Task: estimate the GGA-PBE result for a (100) slab of NbMo (Cmmm, no. 65) (8.1 Å film).
Answer: work function 3.8 eV

As measured, TaS2 (P63/mmc) has a work function of 5.6 eV.
Task: estimate the optB88-vdW result for an atomically thin sheet of 2H-TaS2 (2 layers).
Answer: work function 6.2 eV

Experimentally, NbC (Fm-3m) has a work function of 3.8 eV.
Task: estimate the GGA-PBE result for a (110) slab of NbC (F-43m, no. 216) (10.3 Å film).
Answer: work function 3.9 eV

Task: estimate the optB88-vdW result for a (010) slab of HfTiVN3 (Imm2, no. 44) (4.4 Å film).
Answer: work function 2.9 eV

Task: estimate the GGA-PBEsol result for the (11-20) surface of LiMoC2 (R-3m) (6.1 Å film).
Answer: work function 4.6 eV

Q: What does GGA-PBEsol give for a sheet of Hf4S4Te3Se (remark: doubtful)?
A: The work function is 4.9 eV.

Q: What does GGA-PBE give for a (100) slab of Co2AgCu4 (C2/m, no. 12) (10.5 Å film)?
A: The work function is 4.5 eV.

Task: estimate the GGA-PBE result for a (001) slab of PdTe2 (Pa-3, no. 205) (13.5 Å film) (remark: doubtful: the k-mesh, or the interpolation on it, may be too coarse).
Answer: work function 4.5 eV

Q: What does r²SCAN give for the neutral V_W defect in a sheet of WSeTe (36-atom cell) (remark: doubtful)?
A: The work function is 5.0 eV.

Task: estimate the LDA result for a neutral S vacancy (site 2 of 3) in a sheet of PdNb2S6 (27-atom cell).
Answer: work function 5.9 eV

Q: What does LDA give for a (0001) slab of Ti3Se4 (P63/m, no. 176) (3.6 Å film)?
A: The work function is 4.8 eV.

Task: estimate the GGA-PBE result for the (110) surface of B2 ScCd (Pm-3m) (7.4 Å film).
Answer: work function 3.9 eV

Task: estimate the LDA result for a (100) slab of ordered NiGe0.5Si0.5 (P21, no. 4) (4.6 Å film).
Answer: work function 4.7 eV

Q: What does GGA-PBEsol give for a (11-20) slab of Ta2BP (R-3m, no. 166) (5.0 Å film)?
A: The work function is 4.6 eV.

Task: estimate the GGA-PBE result for a (110) slab of CsCl-type RuSi (Pm-3m, no. 221) (6.1 Å film).
Answer: work function 4.9 eV

Task: estimate the GGA-PBE result for a (0001) slab of Pt2Si3 (P63/mmc, no. 194) (6.0 Å film).
Answer: work function 4.3 eV

Task: estimate the GGA-PBEsol result for a (010) slab of NbW (Cmmm, no. 65) (6.8 Å film).
Answer: work function 5.0 eV

Task: estimate the GGA-PBEsol result for a (010) slab of TiSi (about 7 Å thick, with Cu for the outermost Si) (remark: doubtful).
Answer: work function 4.1 eV

Q: What does r²SCAN give for a (100) slab of PtNiSi2 (Pmn21, no. 31) (10.6 Å film)?
A: The work function is 5.0 eV.

As measured, Ni2Si (Pnma) has a work function of 4.9 eV.
Q: What does GGA-PBEsol give for a (001) slab of Ni2Si (Pnma, no. 62) (7.0 Å film)?
A: The work function is 4.6 eV.

Q: What does GGA-PBEsol give for a (110) slab of Co2Ag (I4/mmm, no. 139) (5.7 Å film)?
A: The work function is 4.7 eV.

Q: What does r²SCAN give for the (100) surface of TiAl2 (Cmmm) (3.9 Å film)?
A: The work function is 4.2 eV.

Q: What does RPBE give for a (100) slab of Ni2AlBi (Pmn21, no. 31) (7.9 Å film)?
A: The work function is 4.2 eV.

Experiment gives C (monolayer graphene, P63/mmc) a work function of 4.62 eV (monolayer, photoemission low kinetic energy cutoff).
Task: estimate the LDA result for an atomically thin sheet of C (R-3m, no. 166) (3 layers) (remark: doubtful).
Answer: work function 4.5 eV